Calculated properties

crystal; space group; system; functional; result; experiment
Fe2Co3Pt3; No. 115; +0.8% biaxial strain in the (001) plane; EAM (force field); average volume per atom 12 Å³/atom; -
HfN; P63/mmc; -; GGA-PBE; average volume per atom 12 Å³/atom; HfN (Fm-3m): volume = 11.53 Å³/atom (diffraction)
WSe3; No. 113; +0.8% biaxial strain in the (001) plane; PBE+D3(BJ); "length of lattice vector a 11.89 Å; cell length c 3.841 Å; ρ 5.143 g/cm^3; mean nearest-neighbor separation 2.309 Å; shortest W nearest-neighbour distance 2.267 Å; d_max from W to its first coordination shell 2.438 Å"; -
ordered Rb0.5Na0.5PbBr3; No. 123; -; SevenNet-l3i5 (machine-learned potential); heat of formation -1.2 eV/atom; -
G-phase Zr6Co7Al16; -; -0.5% uniaxial strain along [001]; GGA-PBEsol; "ρ 5.429 g/cm^3; mean nearest-neighbor separation 2.513 Å; shortest Zr nearest-neighbour distance 2.807 Å; d_max from Zr to its first coordination shell 3.343 Å; mean ε_trans 0.309 %"; -
HfTiO4; P21; -; PET-MAD-S 1.6+D3(BJ) (machine-learned potential); average volume per atom 11 Å³/atom; -
ordered WS1.5Se0.5; -; 2D sheet, -0.5% uniaxial strain in its plane, at right angles to a shortest lattice vector; Stillinger-Weber (force field); "E(ε) − E(0) 0.273 meV per atom; uniaxial stress (tension positive) -0.610 N/m"; -
AsPN2Cl4; Cm; +1.5% uniaxial strain along [010]; PBE+D3(BJ); average volume per atom 24 Å³/atom; -
ordered Hf0.25Zr0.25Ti0.5O2; No. 25; -; GGA-PBEsol; "length of lattice vector a 3.513 Å; unit-cell edge length b 4.920 Å; cell length c 6.896 Å; ρ 6.875 g/cm^3; mean nearest-neighbor separation 2.075 Å"; -
Sc2GaN3; No. 139; -; PET-OMAD-S (machine-learned potential); "polycrystalline shear modulus in the Voigt-Reuss-Hill approximation 148.5 GPa; modulus of elasticity (Hill average) 358.5 GPa; C11 408.7 GPa; C12 58.42 GPa; C13 136.2 GPa; C33 360.3 GPa"; -
CaZnO2; No. 160; -; r2SCAN+rVV10; average volume per atom 15 Å³/atom; -
quartz-type GeO2; -; -; GGA-PBEsol; average volume per atom 14 Å³/atom; volume = 13.53 Å³/atom (diffraction)
PbSnCdSe3; No. 107; at 4 GPa; DFT-LDA; electronic density of states near the Fermi level (within about 0.2 eV) 0.080 states/eV per atom; -
LiCu2P2; No. 139; +2.4% uniaxial strain along [001]; GGA-PBE; "length of lattice vector a 3.863 Å; cell length c 9.750 Å; ρ 4.473 g/cm^3; mean nearest-neighbor separation 2.401 Å; shortest Cu nearest-neighbour distance 2.357 Å; d_max from Cu to its first coordination shell 2.357 Å"; unstrained LiCu2P2 (I4/mmm): a = 3.887, c = 9.55 Å (diffraction)
Mo2CrN3; No. 36; -; MACE-MPA-0 (machine-learned potential); average volume per atom 9 Å³/atom; -
tetragonal SnO; -; -; rev-vdW-DF2; "ρ 6.243 g/cm^3; mean nearest-neighbor separation 2.246 Å; length of lattice vector a 3.846 Å; cell length c 4.845 Å; shortest Sn nearest-neighbor distance 2.246 Å"; density = 6.446 g/cm³ (tetragonal, 273 K), a = 3.796 Å (litharge type (B10))
PtRuNi2Si4; No. 6; -; PET-OMAD-S (machine-learned potential); average volume per atom 13 Å³/atom; -
MgLu2O4; No. 139; -; GGA-PBE; m_e* 0.33 m₀; -
rock-salt RbCl; No. 225; -; DFT-LDA; theoretical bandgap energy 5.0 eV; band gap = 8.3 eV
Sn2GeC5; No. 156; -; GGA-PBE; electronic density of states near the Fermi level (within about 0.4 eV) 0.153 states/eV per atom; -
Sn4As; No. 139; -; GGA-PBE; heat of formation 0.1 eV/atom; -
TiTa2NbN4; No. 10; -; WC; electronic density of states near the Fermi level (within about 0.2 eV) 0.442 states/eV per atom; -
Co3Cu3Cd2N2; No. 115; +2.4% biaxial strain in the (001) plane, other dimensions held; PET-OMat-S (machine-learned potential); "E(ε) − E(0) 13.84 meV per atom; direction-averaged in-plane stress σ_ip (positive for tension) 7.247 GPa"; -
rutile TiO2; -; -; GGA-PBE; "polycrystalline shear modulus in the Voigt-Reuss-Hill approximation 109.1 GPa; modulus of elasticity (Hill average) 278.5 GPa; C11 258.2 GPa; C12 169.2 GPa; C13 147.1 GPa"; shear modulus = 111 GPa (rutile), Young's modulus = 284.2 GPa (rutile, polycrystal, 298 K), C11 = 269 GPa, C12 = 177.96 GPa (rutile, single crystal, 298 K), C13 = 148 GPa (rutile)